Computed values

1. antiferroelectric orthorhombic sodium niobate in Pbcm: HSE06+D3 formation energy -2.61 eV/atom [observed: formation enthalpy = -1287 kJ/mol (orthorhombic, 298 K)]
2. Re2Al in I4/mmm: DFT-LDA formation energy -0.26 eV/atom
3. L21 Cu2NiSn: HSEsol formation energy -0.02 eV/atom [observed: Cu2NiSn (alloy, Fm-3m): formation enthalpy = -56.39 kJ/mol (298 K, tin solution drop calorimetry)]
4. Ag2GeS3 in Cmc21: BLYP formation energy -0.26 eV/atom [observed: formation enthalpy = -0.342 eV/atom (298 K, EMF)]
5. strontium gallate in P21/c: r²SCAN+rVV10 formation energy -2.50 eV/atom
6. defect stannite HgIn2Te4: AM05 formation energy -0.28 eV/atom
7. tetragonal FeTe in P4/nmm: RPBE formation energy -0.10 eV/atom
8. spinel silver tungstate: revPBE+D3 (remark: D3 may have made this false) formation energy -1.13 eV/atom [observed: Ag2WO4 (phase not stated): formation enthalpy = -221.2 kcal/mol (298 K)]
9. CdCl2-type NiCl2 in R-3m: r²SCAN+D3 formation energy -1.11 eV/atom [observed: formation enthalpy = -305 kJ/mol (trigonal, 298 K)]
10. K4Si23 in Pm-3n: optB86b-vdW formation energy -0.05 eV/atom
11. potassium tetraborate in P-1: vdW-DF3-opt2 formation energy -2.54 eV/atom [observed: K2B4O7 (phase not stated): formation enthalpy = -796.9 kcal/mol, or -2.658 eV/atom (polycrystal, 298 K, solution calorimetry)]
12. lithium tungstate-I: BLYP formation energy -2.50 eV/atom [observed: formation enthalpy = -1603 kJ/mol, or -2.373 eV/atom]